Computed values

When Hg2 Mg1 Te4 Zn1 [I-42m] (+1% isotropic strain within the (001) plane) is calculated with MACE-MPA-0 (machine-learned potential), the cell volume per atom is 34.8 Å^3/atom.
When Cu1 Ga4 Mn1 Se8 [R3m] (+4.5% isotropic strain within the (0001) plane) is calculated with DFT-r2SCAN, the mean density of states in a window of roughly ±0.4 eV centred on E_F is 0.193 states/eV per atom, the spin polarization near E_F is 69.77 %, the maximum local spin moment is 4.144 μB, the strain-induced change in total energy is 36.14 meV atom⁻¹ and the avg. in-plane stress (+ = tension) is 5.556 GPa.
We ran optB88-vdW on Al4 Cd1 Ir4 Mg3 Rh4 [P-43m] (remark: doubtful) and found that its mean density of states in a window of roughly ±0.4 eV centred on E_F is 0.345 states/eV per atom.
When CsHg [Pm-3m] is calculated with DFT-r2SCAN (remark: doubtful), the energy per atom referenced to the P-1 structure is 55.63 meV atom⁻¹.
When MoSn2 [P6222] is calculated with PET-OMAD-S (machine-learned potential), the cell volume per atom is 20.3 Å^3/atom.
We ran DFT-r2SCAN on Cd3Mg3Se2Te4 [Cm] and found that its electron effective mass m* is 0.16 m_0.
When Al1 Mg6 Sn1 [P4/mmm] (+1% isotropic strain within the (100) plane) is calculated with DFT-HSE06, the calculated band gap is 0.00 eV.
When Mg2KAlTe4 [I-42m] is calculated with DFT (LDA), the calculated minimum direct band gap is 1.619 eV.
When Ir2 Ta3 Ti3 [R32] is calculated with DFT-r2SCAN, the cell volume per atom is 16.2 Å^3/atom.
We ran r2SCAN+rVV10 on C2N2Te3 [Pnma] (at 1 GPa) and found that its cell length a is 9.952 Å, its lattice constant b is 14.34 Å, its lattice constant c is 4.655 Å, its density ρ is 4.347 g/cm^3, its avg. NN distance r_NN is 1.643 Å and its d_min(C–first shell) is 1.164 Å.
When In7 N2 P2 Sb3 [R3m] is calculated with DFT-r2SCAN, the mean density of states in a window of roughly ±0.4 eV centred on E_F is 0.116 states/eV per atom.
As measured, unstrained Ge1 Mg1 O3 (C2/c) has a volume of 10.88 Å³/atom (293 K, diffraction). We ran MACE-MPA-0+D3(BJ) (machine-learned potential) on Ge1 Mg1 O3 [P2₁/m] (-3% [010] uniaxial strain) and found that its cell volume per atom is 12.0 Å^3/atom.
We ran DFT-PBEsol on Bi1 Pd2 [Cmc2₁] and found that its cell volume per atom is 18.5 Å^3/atom.
We ran DFT-r2SCAN on MgHg5Te6 [P3m1] and found that its density ρ is 7.026 g/cm^3, its avg. NN distance r_NN is 2.836 Å, its cell length a is 4.634 Å, its lattice constant c is 22.78 Å and its mean bond length between the Hg site and its 4 nearest neighbours is 2.848 Å.
We ran DFT-r2SCAN on Fe3 Hf4 Pt1 [Pmmm] (spin-unpolarized) and found that its cell length a is 3.169 Å, its lattice constant b is 4.511 Å, its lattice constant c is 8.925 Å, its density ρ is 14.01 g/cm^3 and its avg. NN distance r_NN is 2.701 Å.
We ran DFT (LDA) on SnZrO3 [P4mm] and found that its electron effective mass m* is 0.35 m_0.
We ran MS-PBEl on Pt1 Sn4 [Ccce] (+0.5% [100] uniaxial strain) and found that its mean density of states in a window of roughly ±0.2 eV centred on E_F is 0.310 states/eV per atom.
When N1 Sc4 Si2 [I4/mmm] is calculated with PET-OMat-S (machine-learned potential) (remark: without LO-TO splitting), the highest Γ-point phonon frequency is 587 cm⁻¹.
We ran DFT-PBE on V6Rh7Al16 [I4/mmm] and found that its cell length a is 8.467 Å and its lattice constant c is 12.11 Å.
When Ca4 Hf1 S12 Zr3 [Pm] is calculated with B1WC, the calculated band gap is 1.55 eV.
When Mo1 Pd2 Ti3 [P-3m1] is calculated with BEEF-vdW, the mean density of states in a window of roughly ±0.4 eV centred on E_F is 1.046 states/eV per atom.
When Ca1 Ni2 Sb2 [I4/mmm] is calculated with SevenNet-0 (machine-learned potential), the ΔH_f is -0.49 eV atom⁻¹.
We ran DFT-PBEsol on Ga2NP [Cm] and found that its cell volume per atom is 15.3 Å^3/atom.
We ran PET-MAD-S 1.6 (machine-learned potential) on C1 Si1 W4 [P4/mcc] (remark: without LO-TO splitting) and found that its highest Γ-point phonon frequency is 586 cm⁻¹.
When Cd2 In1 Sc3 [P4/mmm] is calculated with BEEF-vdW, the stiffness matrix element C33 is 73.86 GPa, the stiffness matrix element C44 is 57.65 GPa and the ν_H is 0.309.
We ran HSEsol+SOC on Mo1 N2 Ta1 [Pmma] and found that its calculated band gap is 0.00 eV.
When Co3 Si1 U2 [P6₃/mmc] is calculated with PBEsol+SOC, the calculated band gap is 0.00 eV.
We ran DFT-r2SCAN on CdCrRh4Ga2 [P4/mmm] and found that its ΔH_f is -0.47 eV atom⁻¹.
We ran PBEsol+D3(BJ) on LiNbO3-type ZnSnO₃ (-0.75% isotropic strain within the (11-20) plane) and found that its electron effective mass m* is 0.19 m_0.
When Cl2 F12 K1 Rb1 [R-3] (-1% isotropic strain within the (11-20) plane) is calculated with DFT-r2SCAN, the calculated band gap is 3.53 eV.
Measurements on unstrained HgTe (F-43m) find a volume of 34.01 Å³/atom (diffraction). We ran LAK on zinc-blende HgTe (-2% isotropic strain within the (110) plane) and found that its cell volume per atom is 37.1 Å^3/atom.
When Ga2 Na2 S3 Se1 [R3m] is calculated with r2SCAN+D3(BJ), the ΔH_f is -0.32 eV atom⁻¹.